| compound | symmetry | system | theory | remark | result | experiment |
|---|---|---|---|---|---|---|
| arsenic selenide (As₂Se₃) | C2/m | nitrogen in an interstitial position | r2SCAN+rVV10 with HSE06 band edges | a lower state may be missing; this method missed its lab check | transition level above valence band (0/-1) 0.12 eV; transition level below conduction band (0/-1) 0.94 eV | - |
| low-density amorphous InGaZnO₄ (4.75 g/cm³) | - | In atom (with a share of the trapped electrons; neighbours O at 2.27, 2.27, 2.29 and 2.40 Å; nearest metal Zn at 2.68 Å; 1.6 Å from the defect) at an O vacancy (charge 0; the missing O was bonded to 1 In and 3 Zn; nearest metals Zn at 1.6 Å, In at 1.6 Å, Zn at 2.3 Å, Zn at 3.0 Å and Zn at 3.1 Å) | HSE06 ΔSCF on r2SCAN geometries | not checked against measurements; a learned potential made the glass; includes a lasting rearrangement of the glass | core-level In 3d binding-energy shift (relative to its element's mean in the defect-free film) -0.24 eV | - |
| the reaction SiCl* + H* → HCl* + Si* on Si-terminated C54-TiSi2(111) | - | - | r2SCAN+rVV10//rev-vdW-DF2 | not checked against measurements; the surface itself rearranges | reaction energy (each species adsorbed separately) 1.12 eV | - |
| methylated amorphous SiO2 (a model of SiOCH), with 2.8 Si-CH3 and 1.4 OH per nm² | - | H2 adsorbed on a full inhibitor layer of butyl(dimethylamino)dimethylsilane (bound by SiMe2(nBu)(NMe2) + H* → SiC6H15* + C2H7N; 0.7 per nm²), 1.45 nm² cell | rev-vdW-DF2//r2SCAN+rVV10 | r2SCAN+rVV10 missed its lab check on layers' densities and losses; one patch of a glass that a learned potential made; the slab may have a lower form | molecular adsorption energy (negative if bound) -0.04 eV | - |
| amorphous In-Ga-Zn oxide (In:Ga:Zn = 10:1:1) | - | O atom (bonded to 3 In; 2.58 Å from the defect) at interstitial H (charge -1; as a hydroxyl; nearest metals In at 2.6 Å, In at 2.6 Å, In at 2.8 Å, In at 2.9 Å and In at 3.0 Å) | DFT-r2SCAN | not checked against measurements; a learned potential made the glass; it may ionize in a larger cell; metals trap two of the electrons, and in HSE06 such forms are almost never as stable as charge +1; includes a lasting rearrangement of the glass; without the cell's charged background, about 0.2 eV higher per unit of positive charge; with the core hole its sign may differ | initial-state O 1s binding-energy shift (relative to its element's mean in the defect-free film) -0.15 eV; initial-state O 1s binding-energy shift (relative to the same atom without the defect) -0.67 eV | - |
| rutile SnO2 | P42/mnm | Y on Sn's site, in its lowest form at each charge | DFT-HSE06 | not checked against measurements | relaxation volume (charge +1, Fermi level at the valence band top) 11.3 Å³; relaxation volume (charge +1, Fermi level at the conduction band bottom) 20.2 Å³ | - |
| gas-phase dissociative electron attachment e⁻ + CF2=CFCH=CH2 → CF2CFCHCH + H⁻ | - | parent molecule: 1,1,2-trifluoro-1,3-butadiene | PBE0-D3(BJ)//ωB97X-D3(BJ) | not checked against measurements | thermochemical threshold energy at 0 K 4.10 eV | - |
| gaseous Nb(NtBu)Br | - | name: bromo(tert-butylimido)niobium | ωB97M-V//ωB97X-D3(BJ) | not checked against measurements | vertical ionization energy 6.95 eV; adiabatic ionization energy 6.79 eV; vertical electron affinity 1.09 eV; adiabatic electron affinity 1.48 eV; anion vertical detachment energy 1.77 eV | - |
| the gas-phase dissociative electron attachment e⁻ + AlMe3(OH2) → AlMe2(OH2) + CH3⁻ | - | - | r2SCAN-D4//ωB97X-D3(BJ) | not checked against measurements | thermochemical threshold energy at 0 K 3.51 eV | - |
| the gas-phase dissociation Ru(allyl)Br(CO)2⁺ → Ru(allyl)Br(CO)⁺ + CO | - | - | ωB97M-V//ωB97X-D3(BJ) | not checked against measurements | dissociation energy at 0 K 1.19 eV | - |
| ruthenium (Ru) | P6₃/mmc | Sb_Ru at the prismatic ⟨a⟩ edge dislocation, slip vector 1/3⟨11-20⟩, slip plane (1-100), dislocation line parallel to [0001], linear defect density 1 per 8.5 Å | RPBE on PBEsol geometries | the same calculation in r2SCAN missed its lab check in other metals | binding energy to the dislocation (positive if they attract) 1.84 eV | - |
| ZrO₂:In (Pca2₁, 6.25% cation-site substitution, 1.56% of O sites vacant for charge balance) | - | (001) film, 0% biaxial strain, one Zr₃₀In₂O₆₃ SQS | r2SCAN+rVV10 | not checked against measurements | mean static permittivity (at fixed strain) 24.6; static permittivity normal to the film (at fixed strain) 27.2; mean optical permittivity 5.00; static permittivity along the long axis a (at fixed strain) 20.8; static permittivity along b (at fixed strain) 25.8; static permittivity along the polar axis c (at fixed strain) 27.2 | - |
| gaseous SiEt2⁺ | - | doublet, cation of: diethylsilicon | ωB97X-D3(BJ) | - | zero-point energy 3.561 eV | - |
| Si₂Ge≡Si• defect at a HfO₂/SiO₂ dielectric on Si₀.₇₅Ge₀.₂₅(001) pseudomorphic to Si | - | 0.4 Å into the Si0.75Ge0.25 from interface 1, the upper (001) face of Si0.75Ge0.25 against SiO2, total charge +1, reaction: Si-H + H in a bond of the channel → bare Si + H2 | HISS + transition-state theory with a kT/h prefactor | one path at one site in one model; the reactants have a lower arrangement; the same calculation in HSE06 missed its lab check | log10 of the zero-point-corrected forward rate per second (at 125 °C) 1.2; log10 of the zero-point-corrected forward rate per second (at 400 °C) 6.2 | - |
| rutile (titanium dioxide) | - | magnesium-on-titanium substitution, charge -1, spin 1/2, about Cs symmetry, nucleus: Ti with 6 O at 1.85 to 2.10 Å, 2.1 Å from the atom with the most spin | r2SCAN on HSE06 geometries | this charge is never the stable one; in a test radical the isotropic part was over 25% off the all-electron value | isotropic ⁴⁷Ti hyperfine coupling a 4.36 MHz; axial ⁴⁷Ti hyperfine coupling b (A∥ = a + 2b) -0.25 MHz | - |
| Si | Fd-3m | Sn on Si's site at the perfect 60° dislocation, Burgers vector 1/2⟨110⟩, line along ⟨110⟩, glide plane (111), core structure: glide set, with a 5/7 ring and its core atoms paired along the line, one defect per 15.4 Å of line | dielectric-dependent r2SCAN hybrid on r2SCAN geometries | the same calculation in r2SCAN missed its lab check | binding energy to the dislocation (positive if they attract, charge 0) 0.82 eV | - |
| the gas-phase dissociation HfOF2 → HfF2 + O | - | - | CCSD(T)//ωB97X-D3(BJ) | not checked against measurements; the spin-orbit correction may lower a closed shell slightly too much | bond dissociation energy at 0 K 6.74 eV | - |
| hafnium nitride (HfN) | Fm-3m | hydrogen diffusing interstitially | PBEsol on rescaled r2SCAN geometries | not checked against measurements | migration barrier for diffusion in three dimensions (without zero-point energy) 1.46 eV; migration barrier for diffusion in three dimensions (with zero-point energy from r2SCAN) 1.43 eV | - |
| orthorhombic tungsten diphosphide | - | cell edges ordered a < c < b | DFT-r2SCAN | - | lattice constant a 3.183 Å; lattice constant b 11.173 Å; lattice constant c 4.990 Å | a = 3.168, b = 11.165, c = 4.975 Å (295 K, X-ray diffraction, on the paper's own axes) |
| amorphous In-Zn oxide (In:Zn = 1:3) | - | Zn atom (neighbours O at 1.97, 1.99, 2.00 and 2.05 Å; nearest metal Zn at 2.96 Å; 3.71 Å from the defect) at an O vacancy (charge +2; the missing O was bonded to 3 In and 1 Zn; nearest metals Zn at 1.7 Å, In at 2.6 Å, In at 2.7 Å, In at 2.8 Å and Zn at 3.2 Å) | HSE06 on r2SCAN geometries | such values missed their lab check; a learned potential made the glass; includes a lasting rearrangement of the glass | quadrupole coupling C_Q of ⁶⁷Zn -18.9 MHz; field-gradient asymmetry η 0.72 | - |
| SiH₂(OH)-OSiH₃ in water | - | before the bond indicated by the dash is attacked | B3LYP-D4/C-PCM | - | Si-O distance (bond to the leaving group) 1.636 Å | - |
| amorphous In2O3 | - | O atom (bonded to 4 In at 2.10 to 2.23 Å), defect-free, quenched sample 3 | DFT-r2SCAN | such values missed their lab check; a learned potential made the glass | quadrupole coupling C_Q of ¹⁷O 2.49 MHz; field-gradient asymmetry η 0.44 | - |
| thermal ALD of IrSi on Si-terminated IrSi(011) (axes b < a < c) from IrCp(CO)2, then SiH2Cl2 | - | doses: 10 Pa for 2 s then 100 Pa for 10 s, with 5 s purges | a mean-field microkinetic model on optB88-vdW//rev-vdW-DF2 (worse than guessing on published processes) | this model missed its lab check; growth from the precursor alone may be false; the precursor already loosens a ligand as it lands; the model has no sink for the precursor's carbon, so any that stays limits growth; some by-products' volatility is assumed; no growth of IrSi, with solid C favoured; that may be false, as this functional puts deposition too far uphill | net Ir growth per cycle (100 °C) 0.00 atoms/nm²; net Si growth per cycle (100 °C) 0.00 atoms/nm² | - |
| rupture of the Si–N linkage of Si(OH)₃–NHSiH₃ (a molecular model of silicon nitride) on reaction with the F⁻ ion in water | - | no further explicit waters, etchant at 1 mol/L, an alternative to the lowest path found, associative path | ωB97M-V/SMD//B3LYP-D4 | this method missed its lab check; with so few waters the separated reactants lie too high, so the etchant seems too reactive; ωB97M-V's Si-N barriers are far below those from measured etch rates | Gibbs energy barrier at 25 °C (largest rise from the reactants or any minimum reached first) 103.2 kJ/mol | - |
| HfF₄ on the TiN(111) surface with a full monolayer of O substituting for the next N layer | - | coverage 1.08 per nm², reacted: split into HfF3 (on O and Ti) and F (on Ti), 1 Hf-F bond opened | r2SCAN+rVV10 | not checked against measurements; an idealized termination; other products may be lower | reactive adsorption energy from the gas (negative if exothermic) -1.79 eV | - |
| zirconium diboride (ZrB₂) | P6/mmm | aluminum diffusing interstitially | PBEsol on r2SCAN geometries | not checked against measurements | energy of the true interstitial above the lowest form, where it takes a host atom's site 3.54 eV | - |
| SiCl* on the Si-terminated hexagonal MoSi₂(10-11) surface | - | - | rev-vdW-DF2 | - | shortest bond from adsorbate Si to surface Si 2.45 Å; shortest bond from adsorbate Si to surface Mo 2.58 Å; Si-Cl bond length within the adsorbate 2.08 Å | - |
| monoclinic HfO2(010) between TiN(001) electrodes with 3.7 more O per nm² | - | O atom (bonded to 1 Mg at 1.96 Å and 2 Hf at 1.96 to 2.06 Å; bonded to the added Mg; 4.2 Å into the monoclinic HfO2(010) from the electrode's outer plane) at Mg on Hf's site (3.2 Å into the monoclinic HfO2(010) from the electrode's outer plane) in a stack | r2SCAN ΔSCF | atoms' shifts narrowly missed their lab check; one small model of the interface; the shift's zero is unsure by a few tenths of an eV | core-level O 1s binding-energy shift (relative to the mean line 3 to 5.5 Å from the metal in the monoclinic HfO2(010) without the defect) -0.79 eV | - |
| ZnO (space group P63mc) doped with 1.2×10²¹ cm⁻³ I (2.78% of the O sublattice) | - | periodically repeated neutral dopants, lattice constants fixed at the undoped r2SCAN values, no SOC | TASK on r2SCAN geometries | not checked against measurements | dopant scattering potential for electrons (rms matrix element times cell volume, between states 0.60 Å⁻¹ apart and 1.05 eV from the band edge) 100 eV Å³ | - |
| Al₂O₃ on (0001)-oriented Al₀.₂₅Ga₀.₇₅N | - | Al atom (bonded to 2 O at 1.78 to 1.87 Å and 2 N at 1.79 to 1.85 Å; 1.7 Å from the defect's centre; 0.7 Å into the amorphous Al2O3 from the interface at the N face (000-1) of Al0.25Ga0.75N) at an O vacancy (charge 0; 1.1 Å into the amorphous Al2O3 from the interface at the N face (000-1) of Al0.25Ga0.75N) in a stack | DFT-HSE06 | one small model of the interface; the glass has partly ordered; atoms move off their sites | intrinsic-atomic-orbital (IAO) charge of Al (ground state) 1.18 e | - |
| Zn-Ta co-doped wurtzite AlN with 25% Zn and 12.5% Ta on the cation sites | - | zero stress, single Al₃₀Zn₁₂Ta₆N₄₈ SQS, monodomain state | DFT-PBEsol | the same calculation in r2SCAN+rVV10 missed its lab check | piezoelectric constant d33 10.3 pm/V; piezoelectric constant d31 -3.9 pm/V; piezoelectric constant d15 -3.4 pm/V; piezoelectric constant d33,f of a clamped film (along c) 7.02 pm/V | - |
| the gas-phase ion-pair formation e⁻ + Ti(NH2)(NMe2) → Ti(NH2)⁺ + NMe2⁻ + e⁻ | - | - | PBE0-D3(BJ)//ωB97X-D3(BJ) | not checked against measurements; a structure keeps a stray imaginary mode | thermochemical threshold energy at 0 K 9.34 eV | - |